Computed values

HSE06@PBE run on MgCdW2O8 [P2], +2.4% uniaxial strain along [001] finished: calculated E_g^dir = 4.904 eV
revPBE run on ZrLaNO2 [Pmma, No. 51], at 10 GPa finished: calculated E_g^dir = 1.431 eV [lab value: ZrLaNO2 (Pnma) at ambient pressure: band gap = 2.8 eV]
PBE0@PBE run on NbLiS3 [R3c, No. 161], -4.5% biaxial strain in the (0001) plane, other dimensions held finished: calculated E_g^dir = 2.223 eV
r2SCAN run on SnGe2SiO8 [P3, No. 143] finished: calculated E_g^dir = 3.645 eV
HSE06 run on GeBi2SeTe3 [Imm2, No. 44] finished: calculated E_g^dir = 0.267 eV
GW (G0W0@PBE) run on MoAsF [R3m, No. 160], +2.25% uniaxial strain along [1-100] finished: calculated E_g^dir = 1.786 eV
vdW-DF-cx run on LiNa3S4 [P-3m1, No. 164], -2.4% biaxial strain in the (0001) plane finished: calculated E_g^dir = 1.225 eV
PBE0 run on HfSSe [P3m1], +1.5% biaxial strain in the (0001) plane finished: calculated E_g^dir = 3.059 eV
PBE0@PBE run on Ge3N4 [I-43d] finished: calculated E_g^dir = 4.108 eV
HSE06@PBE run on AlCl3 [C2/m], +1.2% biaxial strain in the (001) plane finished: calculated E_g^dir = 6.689 eV
PBE run on cubic calcium hafnate, at 1.5 GPa finished: calculated E_g^dir = 3.924 eV
PBE run on Zn5CdS5Se [P3m1, No. 156], -1% biaxial strain in the (11-20) plane finished: calculated E_g^dir = 1.231 eV